Computed values

* tetragonal BaO2 (I4/mmm): DFT-LDA high-frequency dielectric constant ε_∞ 3.72
* CoGe3La (I4mm): r2SCANh θ_D 368 K
* Fe4O5 (Cmcm): r2SCAN+D3 modulus of elasticity in shear (isotropic) 78.8 GPa, isotropic modulus of elasticity E 210 GPa, orientation-averaged Poisson's ratio 0.332, C11 349 GPa, C12 153 GPa, C13 132 GPa
* beta-Ga2O3: SCAN C33 364 GPa, C44 59.1 GPa, C66 98.0 GPa
* marcasite-type FeSe2 (Pnnm): MS2 speed of sound for longitudinal waves 5.91 km/s, transverse acoustic velocity 3.72 km/s, θ_D 478 K [measured: Debye temperature 366 K (calorimetric, near 0 K, from T^3 law)]
* alpha-MnMoO4: vdW-DF-cx (remark: in its own antiferromagnetic order) magnetic moment 0.00 μ_B/atom
* Br2LaS2Sb (P2_1/c): HSE calculated E_gap 3.18 eV
* CsCuS6 (P-1): B3LYP (remark: it relaxed far from the starting structure) formation enthalpy -0.39 eV atom⁻¹
* Ru2VSi (Fm-3m): HSE calculated E_gap 0.00 eV
* BaNaO9P3 (P2_12_12_1), geometry optimized with r2SCAN: LAK calculated E_gap 6.21 eV
* MoI2 (Cmce): PET-MAD (a learned potential that was trained on r2SCAN), at its own relaxed structure and not DFT's mean atomic volume 37.3 Å³ per atom [measured: volume 34.64 Å³/atom (diffraction)]
* bcc W: B3LYP B_0 309 GPa [measured: bulk modulus 310 GPa (soft)]